Simulation summary

DFT-HSE06 run on Li3CuF6 [#33] finished: total magnetic moment per atom = 0.20 μB per atom
DFT-PBE run on Ba3RuTi2O9 [#123] (remark: doubtful) finished: total magnetic moment per atom = 0.04 μB per atom
DFT-PBEsol run on lacunar spinel V4GaSe8 [#216] finished: total magnetic moment per atom = 0.38 μB per atom; vs expt.: V4GaSe8 (rhombohedral distorted lacunar spinel, R3m): saturation moment per atom 0.06538 μB (1.8 K, SQUID magnetometry)
mBJ run on Fe2Se3O9 [#176], uniaxial [0001] strain of +3%, laterally clamped (remark: not the ground state) finished: total magnetic moment per atom = 0.71 μB per atom
DFT-PBE run on NaOsCa2O6 [#225] finished: total magnetic moment per atom = 0.05 μB per atom
DFT-PBE run on Sc2CrFeB4 [Pmmn] finished: total magnetic moment per atom = 0.00 μB per atom
DFT-PBE run on CoNiF4 [#65] finished: total magnetic moment per atom = 0.17 μB per atom
DFT-PBEsol run on CaCr4S8 [#166], ferromagnetic order finished: total magnetic moment per atom = 0.77 μB per atom
DFT-PBE run on MnCuCd2 [P4/mmm] finished: total magnetic moment per atom = 0.94 μB per atom
DFT-PBEsol run on Pd3Co [#15] finished: total magnetic moment per atom = 0.77 μB per atom; vs expt.: Pd3Co (phase not stated): saturation moment per atom 0.85 μB (extrapolated to 0 K and infinite field, magnetic induction)
LDA (VWN) run on CoPd [#166], at p = 3 GPa finished: total magnetic moment per atom = 1.06 μB per atom; vs expt.: CoPd (phase not stated) at ambient pressure: saturation moment per atom 1.16 μB
DFT-PBE run on Fe4CoPtNi2 [#123] finished: total magnetic moment per atom = 1.69 μB per atom
PBE+U run on BaMn4InO7 [Cmc21] finished: total magnetic moment per atom = 0.01 μB per atom
LDA+U run on TlLiNiF4 [I4mm] finished: total magnetic moment per atom = 0.29 μB per atom
LDA (VWN) run on Cu3Co [P4/mmm] finished: total magnetic moment per atom = 0.35 μB per atom
DFT-PBE run on Ba2RuNbO6 [#123], (001) plane strained biaxially by +1% finished: total magnetic moment per atom = 0.13 μB per atom